DFT results

BaPtCu [P-6m2] was studied in DFT (r2SCAN), where its electrical resistivity at 300 K equals 12.1 μΩ·cm.

Within DFT (PBEsol), Ta2CSi [Pmn2_1] is found to have an electrical resistivity at 300 K of 33.8 μΩ·cm.

Within DFT (r2SCAN), VAl2 [Cmmm] (lattice parameters set to TiAl2 values) is found to have an electrical resistivity at 300 K of 37.4 μΩ·cm.

Lu2Rh3Ge [R-3m] was studied in DFT (PBEsol), where its electrical resistivity at 300 K equals 28.5 μΩ·cm.

Within DFT (r2SCAN), Mo2GaC [P6_3/mmc] (lattice parameters set to Hf2GaC values) (remark: doubtful) is found to have an electrical resistivity at 300 K of 102.2 μΩ·cm.

Ti3Nb3Si4 [Amm2] was studied in DFT (PBEsol), where its electrical resistivity at 300 K equals 27.2 μΩ·cm.

Li5In4 [P-3m1] was studied in DFT (PBEsol), where its electrical resistivity at 300 K equals 13.2 μΩ·cm.

Within DFT (PBEsol), BaZnGe3 [I4mm] is found to have an electrical resistivity at 300 K of 16.7 μΩ·cm.

LaZnGa [Ima2] was studied in DFT (PBEsol), where its electrical resistivity at 300 K equals 59.4 μΩ·cm.

cubic ZrC was studied in DFT (r2SCAN), where its electrical resistivity at 300 K equals 18.4 μΩ·cm. When it is measured, the resistivity is 42 μΩ cm (cubic (A1)).

Within DFT (r2SCAN), Au [Fm-3m] (+3% uniaxial strain along [110], other dimensions held) is found to have an electrical resistivity at 300 K of 3.7 μΩ·cm. When unstrained Au (Fm-3m) is measured, the resistivity is 2.4 μΩ cm (bulk value).

Within DFT (PBEsol), La2ScGe2 [Immm] is found to have an electrical resistivity at 300 K of 52.9 μΩ·cm.

Within DFT (r2SCAN), PtPd2Ga [Fmmm] is found to have an electrical resistivity at 300 K of 23.6 μΩ·cm.

Zr2MoMg [P4/mmm] was studied in DFT (r2SCAN), where its electrical resistivity at 300 K equals 40.8 μΩ·cm.

fluorite-type PtGa2 [Fm-3m] was studied in DFT (r2SCAN), where its electrical resistivity at 300 K equals 11.1 μΩ·cm. Experiment gives it a resistivity of 19.05 μΩ cm (single crystal, 293 K, four-probe).

Within DFT (PBEsol), ordered NiGa0.5Al0.5 [P4/mmm] is found to have an electrical resistivity at 300 K of 7.7 μΩ·cm.

ZrTiZn2Si4 [P4mm] (lattice parameters set to ZrTiCu2Si4 values) was studied in DFT (PBEsol), where its electrical resistivity at 300 K equals 39.6 μΩ·cm.

trigonal BaSi2 [P-3m1] (-0.75% (0001) biaxial strain) was studied in DFT (r2SCAN), where its electrical resistivity at 300 K equals 31.6 μΩ·cm.

Within DFT (r2SCAN), TiWAl [Fmm2] is found to have an electrical resistivity at 300 K of 59.8 μΩ·cm.

Within DFT (PBEsol), MgAuCu2 [I-4m2] is found to have an electrical resistivity at 300 K of 4.0 μΩ·cm.

bcc Mo (uniaxial ε_[110] = +1%, ε_⊥ = 0) was studied in DFT (PBEsol), where its electrical resistivity at 300 K equals 5.5 μΩ·cm. Experimentally, unstrained Mo (Im-3m) has a resistivity of 5.2 μΩ cm (bulk).

Rh6SnSb [Fm-3m] was studied in DFT (PBEsol), where its electrical resistivity at 300 K equals 29.6 μΩ·cm.

Within DFT (PBEsol), GeP2 [Pa-3] is found to have an electrical resistivity at 300 K of 14.7 μΩ·cm.

Within DFT (PBEsol), LaAg4In2 [I4/mmm] is found to have an electrical resistivity at 300 K of 21.8 μΩ·cm.